DFT results

- monoclinic ZrScY (C2/m, #12): r2SCAN average volume per atom 27 Å³ per atom
- orthorhombic VIn₂O₅ (Cmcm, #63): r2SCAN+U average volume per atom 13 Å³ per atom; vs lab value: VIn2O5 (Pnma): volume 11.62 Å³/atom (diffraction)
- tetragonal PtRh₂Fe (I4̄m2, #119): r2SCAN average volume per atom 14 Å³ per atom
- orthorhombic In₂Au₃Sb (Cmcm, #63): r2SCAN average volume per atom 23 Å³ per atom
- tetragonal RhNiYGe₂ (I4̄m2, #119): r2SCAN average volume per atom 17 Å³ per atom
- ZnNb4Se8 (P63/mmc): r2SCAN average volume per atom 21 Å³ per atom
- monoclinic Pd₆Co₂Fe (C2/m, #12): r2SCAN average volume per atom 14 Å³ per atom
- tetragonal Al₂GaNb (I4̄m2, #119): r2SCAN average volume per atom 16 Å³ per atom
- tetragonal AlZnZr₆ (P4/mmm, #123): r2SCAN average volume per atom 21 Å³ per atom
- monoclinic V₃Y₂Ge₄ (P2₁/c, #14): r2SCAN average volume per atom 18 Å³ per atom
- tetragonal IrRh₃ (I4/mmm, #139): r2SCAN average volume per atom 14 Å³ per atom
- orthorhombic PuAgTlTe₃ (Cmcm, #63): r2SCAN+rVV10 average volume per atom 31 Å³ per atom
- triclinic V₂TiLiO₆ (P1, #1): r2SCAN+U average volume per atom 10 Å³ per atom
- monoclinic Mg₃Te₂O₆Br₂ (C2/m, #12): r2SCAN+rVV10 average volume per atom 18 Å³ per atom
- C11H14O4 (P21): r2SCAN+rVV10 average volume per atom 8 Å³ per atom
- orthorhombic InCaTlSe₃ (Cmcm, #63): r2SCAN+rVV10 average volume per atom 29 Å³ per atom
- LaC8 (P6/mmm): r2SCAN average volume per atom 11 Å³ per atom
- monoclinic RbHIBr (Pm, #6): r2SCAN+rVV10 average volume per atom 37 Å³ per atom
- tetragonal Ga₃Pt₄PdCa₂ (P4̄m2, #115): r2SCAN average volume per atom 19 Å³ per atom
- tetragonal AuRu₂Pa (P4/mmm, #123): r2SCAN average volume per atom 17 Å³ per atom
- monoclinic PdLa₄Te₃ (P2/c, #13): r2SCAN+rVV10 average volume per atom 33 Å³ per atom
- Sr6PdZn (P-31c): r2SCAN average volume per atom 46 Å³ per atom
- triclinic C₁₅H₁₆Cl₂N₂Pd (P1̄, #2): r2SCAN+rVV10 average volume per atom 10 Å³ per atom
- orthorhombic Pd₂GdSi (Pnma, #62): r2SCAN average volume per atom 18 Å³ per atom
- monoclinic GaAuNb (P2₁/m, #11): r2SCAN average volume per atom 17 Å³ per atom
- perovskite MnNdO₃: r2SCAN+U average volume per atom 12 Å³ per atom; vs lab value: volume 11.67 Å³/atom (323 K, diffraction)
- monoclinic Pt₅Pd₅Mo₂ (C2/m, #12): r2SCAN average volume per atom 15 Å³ per atom
- CaFeTeO6 (P-31c): r2SCAN+U average volume per atom 13 Å³ per atom
- rhombohedral Sr₃RaI₈ (R3̄m, #166): r2SCAN+rVV10 average volume per atom 48 Å³ per atom
- orthorhombic Zn₉Ir₄Y₁₁ (Cmmm, #65): r2SCAN average volume per atom 22 Å³ per atom
- monoclinic Bi₅Pt₂Ba₄ (P2/m, #10): r2SCAN+rVV10 average volume per atom 34 Å³ per atom
- monoclinic AlNaAs₂O₇ (P2₁/c, #14): r2SCAN average volume per atom 12 Å³ per atom; vs lab value: volume 11.63 Å³/atom (292 K, diffraction)